We ran PET-OMAD-S (machine-learned potential) on the (010) surface of In2AlP3 (Cc) (6.1 Å film) and found that its surface energy is 0.9 J/m².
We ran r2SCAN+D3(BJ) on As₂Se₃ (P2₁/c, monoclinic) (remark: doubtful: it includes the strain energy of another functional's geometry) and found that its formation energy is -0.1 eV per atom. When it is measured, the formation enthalpy is -85.9 kJ/mol, or -0.178 eV per atom (at 298 K, by fluorine combustion calorimetry).